First-principles data

| Compound | Space group | Case | observed | Functional | Result |
|---|---|---|---|---|---|
| LiRh3O6 | Pnma | (101) surface | - | RPBE | adsorption energy of O by RPBE 2.01 eV; adsorption energy of Cl by RPBE -0.57 eV; adsorption energy of O less that of Cl by RPBE 2.57 eV |
| (141)-oriented Nb$_2$TaB$_4$ surface | Immm | - | - | r²SCAN | work function 3.84 eV |
| GaNaKRbCl$_6$ | P2$_1$ | - | - | r²SCAN | electron self-trapping energy 1.28 eV; depth of the self-trapped electron's level 2.88 eV; self-trapping energy of an electron on a metal or metalloid 1.28 eV |
| Nb3W2Si3C | C2/m | - | - | r2SCAN+rVV10 | bulk modulus 240 GPa |
| cubic FeGe | - | - | volume = 12.89 Å³/atom (diffraction) | r²SCAN | volume 13.2 Å³ per atom |
| Sn$_4$Zn$_4$La$_3$Na | P$\bar{6}$m2 | - | - | GGA-PBEsol | volume 24.0 Å³ per atom |
| Cu$_3$Pd | P6$_3$/mmc | - | - | r²SCAN | bulk modulus 169 GPa |
| Ba15Ru3O19 | Pmmm | - | - | r²SCAN | volume 19.1 Å³ per atom |